Simulation summary

When Vac$_\text{Cl}$ (q = 0) in Cs$_{2}$BrClF$_{2}$ in I4mm (30-atom simulation cell) is calculated with DFT-PBEsol, the net spin moment of the cell is 1 μB and the largest spin moment on one atom is 0.485 μB.
When Ca2YZn3 in P4/mmm is calculated with r²SCAN+SOC, the density of states within about 0.2 eV of the Fermi level is 0.617 states/eV per atom.
We ran DFT (LDA) on ordered In$_{0.5}$Ga$_{0.5}$Se$_{0.5}$Te$_{0.5}$ in P3m1 (remark: doubtful: the gap is so narrow that the bands may be inverted) and found that its electron effective mass is 0.41 electron masses.
We ran LAK on Ba$_{2}$Sn$_{3}$O$_{8}$ in C2/m and found that its formation energy is -2.41 eV per atom.
When a (11$\bar{2}$0) slab of Co$_{6}$PdNi in P3m1 (film thickness 5.0 Å) is calculated with DFT-HSE06 (remark: doubtful: it includes the strain energy of another functional's geometry), the surface energy is 1.49 J/m².
We ran DFT-r2SCAN on the (001) surface of MoCo2 in Cmcm (8.2 Å film) and found that its magnetic moment is 0.65 μB per atom.
When Ba2ScTaO6 in Amm2 is calculated with DFT-HSE06, the computed widest gap near the Fermi level is 2.915 eV and the computed gap between filled and empty levels is 2.915 eV. In the lab, Ba2ScTaO6 (Fm-3m) shows a band gap of 4.66 eV (powder, diffuse reflectance).
When a (0001) slab of NiSe in P6$_{3}$/m (film thickness 3.7 Å) is calculated with DFT-r2SCAN, the ionization energy is 5.23 eV.
We ran DFT-HSE06 on the (11-20) surface of CdIn4As4Se in R3m (6.5 Å film) and found that its ionization energy is 5.38 eV.
When Vac$_\text{Ba}$ (q = 0) (site 1 of 2) in Ba$_{3}$In$_{2}$WO$_{9}$ in P$\bar{3}$m1 (45-atom simulation cell) is calculated with r²SCAN+rVV10, the computed widest gap near the Fermi level is 2.919 eV and the computed gap between filled and empty levels is 0.000 eV.
We ran r²SCAN+D4 on S substituting for F in CsHgFCl2 in P21/m (1 in 6) and found that its net spin moment of the cell is 1 μB and its largest spin moment on one atom is 0.549 μB.
We ran DFT-r2SCAN on a (010) slab of K$_{2}$AuCoO$_{4}$ in Amm2 (film thickness 8.8 Å) and found that its magnetic moment is 0.25 μB per atom.
We ran DFT-r2SCAN on ordered CdAl$_{1.5}$In$_{0.5}$O$_{4}$ in R$\bar{3}$m and found that its transverse speed of sound in a polycrystal is 3.457 km/s and its elastic Debye temperature is 515.1 K.
We ran HSEsol on a freestanding sheet of Ga$_{6}$Te$_{5}$Se in Cm (N = 2 layers) (remark: doubtful) and found that its electron affinity is 3.49 eV.
We ran SevenNet-l3i5 (machine-learned potential) on DyPd2Sn in Fm-3m and found that its volume is 19.6 Å³ per atom. In experiments on DyPd2Sn (Fm-3m), the volume is 18.97 Å³/atom (diffraction).
When Ga$_\text{i}$ (q = 0) in TlGaO$_{2}$ in Ima2 (32-atom simulation cell, with respect to the elemental phases) is calculated with SOGGA (remark: doubtful: it includes the strain energy of another functional's geometry), the formation energy is 2.29 eV.
When a freestanding sheet of SnTeS$_{4}$ in P2/m (1 ML) is calculated with PBEsol+D3(BJ), the ionization energy is 5.91 eV.
When Cs$_{3}$RbOBr$_{2}$ in Immm is calculated with vdW-DF3-opt1, the electron effective mass is 0.38 electron masses.
When the (010) surface of B5PAs2Sb2 in Imm2 (6.9 Å film) is calculated with DFT-r2SCAN, the computed smallest direct gap is 0.657 eV.
We ran rev-vdW-DF2 on Ag$_{2}$In in Pnma (remark: doubtful: it includes the strain energy of another functional's geometry) and found that its formation energy is -0.02 eV per atom.
When ZrFe$_{2}$Zn$_{20}$ in Fd$\bar{3}$m is calculated with WC, the density of states within about 0.4 eV of the Fermi level is 0.305 states/eV per atom.
When Hf$_\text{V}$ in ZrVO$_{4}$F in C2/m (1 out of 4) is calculated with r²SCAN0, the computed widest gap near the Fermi level is 3.646 eV, the computed gap between filled and empty levels is 3.646 eV, the net spin moment of the cell is 1 μB and the largest spin moment on one atom is 0.446 μB.
When Sc$_{6}$Pd$_{2}$GaSn$_{3}$ in I4mm is calculated with DFT-PBEsol, the longitudinal speed of sound in a polycrystal is 4.457 km/s, the transverse speed of sound in a polycrystal is 2.191 km/s and the elastic Debye temperature is 270.2 K.
We ran DFT (LDA) on Bi$_\text{Si}$ (site 3 of 5) in 15R-SiC (1 out of 20) (remark: doubtful: it includes the strain energy of another functional's geometry) and found that its substitution energy is 6.42 eV.